Calculated properties

formula & symmetry & system & theory & remark & result & experiment \\
\hline
LiTlHfF6 & P312 & - & HSE & - & ΔH$_{f}$ -3.3 eV per atom & - \\
ordered Cs$_{0.25}$Rb$_{0.5}$K$_{0.25}$I & Cmmm & - & DFT-LDA & - & mean atomic volume 44 A^3/atom & - \\
zirconium(IV) oxide & Pnma & - & HISS+SOC & - & calculated VBM–CBM gap 6.7 eV & ZrO2 (P21/c): band gap = 5.5 eV \\
LaAgMgGa$_{4}$ & P4/mmm & - & GGA-PBEsol & - & min. optical phonon freq. at Γ (imag. as negative) 57.87 cm-1 & - \\
Pd$_{3}$Ga & Pm$\bar{3}$m & - & GGA-PBEsol & without LO-TO splitting & highest phonon wavenumber at q = 0 (without LO–TO splitting) 229 cm-1 & - \\
YHg$_{2}$ & P6/mmm & - & HSE & without LO-TO splitting & highest phonon wavenumber at q = 0 (without LO–TO splitting) 135 cm-1 & - \\
NaAg$_{2}$Cl$_{3}$ & Immm & - & r²SCAN & doubtful & hole effective mass (harmonic mean over directions) 1.267 m_e & - \\
MgScNO & P4/mmm & - & DFT-LDA & - & calculated VBM–CBM gap 0.8 eV & - \\
InSn & P4/mmm & uniaxial [100] strain of +2%, laterally clamped & SevenNet-0 (machine-learned potential) & without LO-TO splitting & highest phonon wavenumber at q = 0 (without LO–TO splitting) 44 cm-1 & - \\
Y$_{3}$Rh$_{2}$Ag & P4/mmm & biaxially strained by -0.75% in the (001) plane & PET-OMAD-S (machine-learned potential) & without LO-TO splitting & highest phonon wavenumber at q = 0 (without LO–TO splitting) 184 cm-1 & - \\
ZrNbMoCu & F$\bar{4}$3m & - & GGA-PBEsol & - & elastic tensor component C$_{44}$ 62.10 GPa; direction-averaged Drude plasma frequency 4.731 eV; bulk resistivity × MFP, directional mean 9.510 10⁻¹⁶ Ω m²; ν$_{H}$ 0.371; longitudinal wave velocity of the polycrystalline aggregate 5.260 km/s; v$_{t}$ (polycrystal) 2.379 km/s & - \\
BiSeBr & P21/m & - & HSE06+D3 & without LO-TO splitting & highest phonon wavenumber at q = 0 (without LO–TO splitting) 185 cm-1 & BiSeBr (Pnma): highest zone-centre phonon = 180 cm⁻¹ (film, Raman) \\
PbSi7 & Cmm2 & - & GGA-PBEsol & - & mean atomic volume 23 A^3/atom & - \\
MgBe$_{2}$P$_{2}$ & P$\bar{3}$m1 & - & B1WC & - & mean atomic volume 14 A^3/atom & - \\
CaMgZn$_{2}$Al & I$\bar{4}$m2 & biaxially strained by -1.5% in the (001) plane & HSE & - & mean atomic volume 21 A^3/atom & - \\
CsSnGaF6 & P1 & -3.6% uniaxial strain along [001] & HSE & doubtful: this method may have relaxed the cell to another structure than the given one & min. optical phonon freq. at Γ (imag. as negative) 18.33 cm-1 & - \\